Compound  Space group  Case  Theory  Mean atomic volume [Å3/atom]  experiment
LiAgAl₂Te₄  I4̄2m, #121  -  BEEF-vdW  31.2  -
PtCu  P6₃/mmc, #194  -  HSE06 hybrid DFT  13.8  -
Zn5GaSn  P4/mmm  -  PET-OMAD-S (machine-learned potential)  17.4  -
In₃B₂P₂Sb₃  R3m, #160  -  r2SCAN meta-GGA  24.8  -
CaInO6I  P312  -  r2SCAN meta-GGA  13.6  -
gray Se  -  -  r2SCAN+rVV10  26.8  volume 26.10 Å³/atom (diffraction)
HfTaN  P3m1  -  TM  14.2  -
ordered In₀.₂Ga₀.₈P₀.₄As₀.₆  R3m, #160  -  DFT (PBEsol)  22.7  -
CaIr₂Ge₂  I4/mmm, #139  -  HSE06 hybrid DFT  17.9  -
D019 MoCo₃  -  -  r2SCAN+rVV10  11.2  volume 11.69 Å³/atom (diffraction)
TaGe2  P6222  -  HSE06 hybrid DFT  16.0  volume 15.79 Å³/atom (diffraction)
BaAlSiF  P4/nmm, #129  -  r2SCAN meta-GGA  21.8  -
HfLi₃CuZn  R3m, #160  -  HSE06 hybrid DFT  14.8  -
SrMgAg2  R-3m  -  r2SCAN+SOC  26.2  -
ordered Si₀.₅Ge₀.₅  Imm2, #44  -  Tersoff (force field)  22.7  -
orthorhombic RuB₂  -  -  DFT (PBEsol)  8.8  volume 8.97 Å³/atom (diffraction)
CdGeTeO₆  P312, #149  -  DFT (PBEsol)  12.0  -
KHS  I4/m, #87  -  DFT-LDA  18.0  -
ordered Mg₀.₅Hg₀.₂₅Zn₀.₂₅Te  Pmm2, #25  biaxial ε_∥ = +1.6%, (100) plane  MACE-MPA-0 (machine-learned potential)  34.7  -
ordered HgSn₀.₅Ge₀.₅P₂  I4̄, #82  -  N12  23.4  -
Mg₃SSe₂  Immm, #71  -  DFT-LDA  18.7  -
ordered Cd₀.₆Hg₀.₄S₀.₂Te₀.₈  R3m, #160  -  r2SCAN meta-GGA  33.3  -
PtNi₅  P6̄m2, #187  biaxial ε_∥ = +1.5%, (0001) plane  MEAM (force field)  12.1  -
TaNb₂Mo₂Rh  I4mm, #107  -  DFT (PBEsol)  16.1  -